Calculated properties

Q: What does r2SCAN+rVV10 give for SnSe in No. 92?
A: The calculated electronic band gap is 0.7 eV.
Measurements on SnSe (orthorhombic (GeS-type, Pnma)) find a band gap of 0.99 eV (single crystal, 20 K, x-polarised optical absorption).

Q: What does PBE0 give for HfSnO4 in Pmc21?
A: The calculated electronic band gap is 5.2 eV.